{"compound": "Mo1 N2 Zr1", "space_group": "P-6m2, hexagonal", "system": "+1% biaxial strain in the (0001) plane", "method": "DFT-r2SCAN", "DOS within ~0.2 eV of EF [states/eV per atom]": 0.210, "mean Fermi speed [10⁵ m/s]": 2.281}
{"compound": "ordered In0.75Ga0.25Se", "space_group": "P3m1, trigonal", "method": "PBE+D3(BJ)", "average volume per atom [Å³/atom]": 28.2}
{"compound": "C1 Ta1", "space_group": "P-62m, hexagonal", "method": "DFT-r2SCAN", "average volume per atom [Å³/atom]": 12.1, "expt.": "C1 Ta1 (Fm-3m): volume = 11.04 Å³/atom (diffraction)"}
{"compound": "Sc3AlN4", "space_group": "C2/m", "method": "DFT (LDA)", "theoretical minimum direct energy gap [eV]": 1.242}